r2SCAN + SOC predicts that La3Co7Cu2 (R-3m) has a magnetic anisotropy constant of 0.78 MJ/m³ and a magnetic anisotropy energy of 0.13 meV per magnetic atom. DFT-r2SCAN gives Au-197 Moessbauer spectrometry of La2Cu4AuSi3 (P-4m2) a quadrupole splitting (Au) of 2.77 mm/s, a field gradient Vzz (Au) of 26.1 ×10²¹ V/m² and a field gradient's asymmetry (Au) of 0.00. DFT-HSE06 gives the K_Sn–v_O complex in alpha-tin monoxide a binding energy (positive if they attract) (Fermi level at the conduction band's bottom) of -0.03 eV. DFT-r2SCAN gives MgRh3O6 (P2/m) a Curie Weiss temperature of 60 K. HSE06 + SOC predicts that Ag3AsSe4 (I-42m) has a undoped Seebeck coefficient (a, 300 K) of -743 μV/K, a undoped Seebeck coefficient (a, 600 K) of -348 μV/K, a undoped Seebeck coefficient (a, 900 K) of -224 μV/K, a undoped Seebeck coefficient (c, 300 K) of -692 μV/K, a undoped Seebeck coefficient (c, 600 K) of -328 μV/K and a undoped Seebeck coefficient (c, 900 K) of -198 μV/K. DFT-r2SCAN predicts that Dy5Au2Bi (I4/mcm) has a field gradient Vzz (Au) of -17.4 ×10²¹ V/m², a field gradient's asymmetry (Au) of 0.65, a quadrupole coupling size (Au) of 230 MHz and a highest NQR line (Au) of 123 MHz. DFT-r2SCAN predicts that SrAuScSe3 (C2/m) has a field gradient Vzz (Au) of 11.2 ×10²¹ V/m² and a field gradient's asymmetry (Au) of 0.31. DFT-r2SCAN gives Au-197 Moessbauer spectrometry of Ba6AuAs (P-31c) a quadrupole splitting (Au) of -0.20 mm/s, a field gradient Vzz (Au) of -1.88 ×10²¹ V/m² and a field gradient's asymmetry (Au) of 0.00. r2SCAN+rVV10 predicts that Au-197 Moessbauer spectrometry of SrAuVTe3 (P21/m) has a quadrupole splitting (Au) of 1.01 mm/s, a field gradient Vzz (Au) of 8.94 ×10²¹ V/m² and a field gradient's asymmetry (Au) of 0.62. DFT-r2SCAN gives TaRhPdPt (I-4m2) a field gradient Vzz (Pt) of 7.16 ×10²¹ V/m² and a field gradient's asymmetry (Pt) of 0.00. DFT-r2SCAN predicts that LaNiAu (C2/m) has a field gradient Vzz (Au) of 30.7 ×10²¹ V/m², a field gradient's asymmetry (Au) of 0.93, a quadrupole coupling size (Au) of 405 MHz and a highest NQR line (Au) of 230 MHz. HSE06 + SOC predicts that orthorhombic perovskite barium hafnium sulfide has a undoped Seebeck coefficient with scattering by density of states (900 K) of -1007 μV/K. DFT-r2SCAN gives the Al_Ge–Al_Ge complex in germanium a transition level above valence band (0/-1) of 0.01 eV and a transition level above valence band (-1/-2) of 0.19 eV. DFT-r2SCAN gives Mn2FeGa (Imm2) a net magnetic moment of 0.23 μB per atom. As measured, Mn2FeGa (tetragonal Heusler (D0_22-type), I4/mmm) has a saturation moment per atom of 0.1775 μB (5 K, magnetometry). DFT-r2SCAN predicts that a-Co60W5B35 (remark: a learned potential made the glass; the density missed its lab check) has a mean coordination by solid-angle shells of 11.645 and a mean bond length by solid-angle shells of 2.333 Å. GW (G0W0@HSE06) predicts that AuGeAs (C2) has a computed band gap of 0.45 eV. GW (G0W0@r2SCAN) gives BaAg2GeSe4 (I222) a computed least direct gap of 1.34 eV, a computed band gap with spin-orbit coupling of 1.28 eV and a computed least direct gap with spin-orbit coupling of 1.35 eV. Measurements on it find a band gap of 1.57 eV (orthorhombic). r2SCAN+rVV10 with HSE06 band edges gives a v_N center in Ba2GaGeN (P21/m) (in the growth that favours it most) (remark: further charges may be stable) a formation energy with Fermi level in mid gap of 0.16 eV. r2SCAN with HSE06 band edges predicts that a Ca_Zr center in CaZrV2O8 (I-4m2) (in the growth that favours it most) (remark: further charges may be stable) has a formation energy with Fermi level in mid gap of 1.87 eV. r2SCAN + SOC gives VFe14Al (Cmmm) an orbital moments (spins along c, Al) of -0.002 μB and an orbital moments (spins along a, Al) of -0.003 μB. r2SCAN + SOC predicts that ordered W0.5Mo0.5Se2 (P-3m1) (remark: The undoped crystal's own electrons and holes change the coefficient by 10 μV/K or more up to 10¹⁸ per cm³ at 900 K, and the second set's often at heavier doping and lower temperature too. Those values hang on the gap, and on giving electrons and holes the same relaxation time. r2SCAN usually makes a gap too narrow. HSE06 gives these bands a gap of 1.31 eV) has a undoped Seebeck coefficient (c, 600 K) of -580 μV/K and a undoped Seebeck coefficient (c, 900 K) of -208 μV/K. DFT-r2SCAN predicts that La2IrPt3Ga4 (P-4m2) has a quadrupole coupling size (Ir) of 124 MHz and a highest NQR line (Ir) of 62.0 MHz. r2SCAN with HSE06 band edges predicts that a Li_Cd center in ordered Cd0.2Zn0.8O (I-4m2) (in the growth that favours it most) has a formation energy with Fermi level in mid gap of 0.89 eV. r2SCAN+rVV10 gives chromium diselenide (R3m) a rms displacement at 298 K (Cr, c) of 0.096 Å, a rms displacement at 298 K (Cr, perpendicular to c) of 0.078 Å, a rms displacement at 298 K (Se, c) of 0.094 Å and a rms displacement at 298 K (Se, perpendicular to c) of 0.087 Å.